Q: What does GW (G₀W₀@r2SCAN) give for ScAl5N6 (space group P-4m2, No. 115) ((110)-plane biaxial strain: -1.6%) (remark: doubtful: the step to a band edge, which was taken from another method's bands, may not hold here)?
A: The theoretical band-gap energy is 4.08 eV.

Q: What does GGA-PBEsol give for TlPd5As (space group P4/mmm, No. 123)?
A: The theoretical band-gap energy is 0.00 eV.

Q: What does HSE06 hybrid DFT give for Sc5Co4Ni (space group P4/mmm, No. 123) (+0.8% [100] uniaxial strain)?
A: The theoretical band-gap energy is 0.00 eV.

Task: estimate the HSE06 hybrid DFT result for NiPtAg2O4 (space group P2/m) (+1.5% uniaxial strain along [010]).
Answer: theoretical band-gap energy 1.89 eV

Q: What does DFT-LDA give for δ-GaSe (-1% [1-100] uniaxial strain)?
A: The theoretical band-gap energy is 0.90 eV.
Measurements on GaSe (P63mc) find a band gap of 3.0 eV (film, 2 layers, 77 K, scanning tunnelling spectroscopy).

Task: estimate the GGA-PBEsol result for In3Al2N5 (space group I-4m2, No. 119).
Answer: theoretical band-gap energy 0.48 eV
As measured, Al0.40In0.60N (alloy, P63mc) has an optical gap of 2.3 eV (film, 298 K, apparent gap, high residual carrier concentration, optical transmittance).

Task: estimate the LDA (VWN) result for Rb2CaCdAs2 (space group P-4m2, No. 115).
Answer: theoretical band-gap energy 0.40 eV

Task: estimate the HSEsol result for VWRh6 (space group P4/mmm, No. 123).
Answer: theoretical band-gap energy 0.00 eV

Task: estimate the WC result for Mg3Cd3Se2Te4 (space group P3m1).
Answer: theoretical band-gap energy 0.80 eV

Q: What does GW (G₀W₀@PBEsol) give for ZnCdGa4O8 (space group C2/m, No. 12)?
A: The theoretical band-gap energy is 2.57 eV.

Q: What does B1WC give for Si2SO3 (space group C2, No. 5)?
A: The theoretical band-gap energy is 6.09 eV.

Q: What does TASK give for BCl (space group P42/nmc, No. 137) (at 1 GPa)?
A: The theoretical band-gap energy is 3.82 eV.

Task: estimate the HSE12s result for Rh4GaAlSn2 (space group Pmmm).
Answer: theoretical band-gap energy 0.00 eV

Task: estimate the vdW-DF2 result for MgZn2HgTe4 (space group Pm).
Answer: theoretical band-gap energy 0.59 eV

Task: estimate the WC result for Hf2Zr2As (space group P-3m1, No. 164).
Answer: theoretical band-gap energy 0.00 eV

Q: What does rev-vdW-DF2 give for MgZn4Se5 (space group R3m, No. 160)?
A: The theoretical band-gap energy is 1.13 eV.

Q: What does DFT-LDA give for HfZr4TiSn2 (space group C2/m, No. 12)?
A: The theoretical band-gap energy is 0.00 eV.

Q: What does B1WC give for zircon-type HfSiO4?
A: The theoretical band-gap energy is 6.91 eV.
Experiment gives HfSiO4 (amorphous) a band gap of 6.0 eV.

Q: What does WC give for AlBAs2 (space group P-4m2, No. 115) ((100)-plane biaxial strain: -3%)?
A: The theoretical band-gap energy is 0.00 eV.

Task: estimate the HSE06 hybrid DFT result for MgZn3Ge4As8 (space group P1, No. 1).
Answer: theoretical band-gap energy 1.08 eV

Task: estimate the HSE06 hybrid DFT result for Mg2KInS4 (space group I-42m).
Answer: theoretical band-gap energy 3.40 eV

Task: estimate the r2SCAN+D3(BJ) result for CsTiO6Br (space group P312) (on the lattice of CsTiO6I).
Answer: theoretical band-gap energy 1.32 eV

Q: What does AM05 give for Ti3VSi2 (space group Cmmm, No. 65)?
A: The theoretical band-gap energy is 0.00 eV.

Task: estimate the HSEsol result for KTlHfF6 (space group P312, No. 149).
Answer: theoretical band-gap energy 6.12 eV